Computed values

Compound; Space group; System; lab value; Theory; Result
Mn₃Ge; Pm-3m, No. 221; -; ordered moment 0.87 μB (powder, for Mn, saturation magnetisation per Mn); DFT-PBEsol; "near-Fermi-level density of states (DOS, window half-width ≈ 0.2 eV) 1.109 states/eV per atom; average Fermi velocity 1.847 10⁵ m/s; spin polarisation of the electronic states near the Fermi level 64.19 %; largest local magnetic moment (spin contribution) 1.639 Bohr magnetons"
Sc₂InP₃; P-6m2, No. 187; at 5 GPa; -; AM05; near-Fermi-level density of states (DOS, window half-width ≈ 0.2 eV) 0.199 states/eV per atom
Ti₃NiSi₄; Pm, No. 6; +1.5% uniaxial strain along [010]; -; DFT-r2SCAN; near-Fermi-level density of states (DOS, window half-width ≈ 0.2 eV) 0.499 states/eV per atom
Au₃PdSn₄; P2/m, No. 10; -2% uniaxial strain along [100]; -; DFT-PBE; "near-Fermi-level density of states (DOS, window half-width ≈ 0.2 eV) 0.356 states/eV per atom; energy relative to the unstrained structure 3.120 meV atom⁻¹; longitudinal stress in uniaxial tension (+) or compression (−) -2.142 GPa"